Simulation summary

RPA, on RPBE's structures run on BiPdSe [P213], (100) face, sites: 1 finished: CO adsorption energy E_ads calculated within the random-phase approximation (RPA) = -0.38 eV
DFT (r2SCAN) run on CaSnO3 (calcium metastannate) [C2/m] finished: modulus of rigidity = 47 GPa, Young modulus = 119 GPa; vs experiment: CaSnO3 (Pnma): shear modulus 88 GPa (powder, ultrasonic interferometry)